DFT results

crystal & symmetry & system & observed & functional & result \\
\hline
Ta2O5 & Cmmm & -1% biaxial strain in the (010) plane & unstrained Ta2O5 (Pmmm): volume 12.73 Å³/atom (diffraction) & PET-MAD-S 1.6 (machine-learned potential) & mean atomic volume 14 Å³/atom \\
3R-AlCuO₂ & - & - & bulk modulus 200 GPa (high-pressure X-ray diffraction) & DFT-PBE & bulk modulus B0 168 GPa \\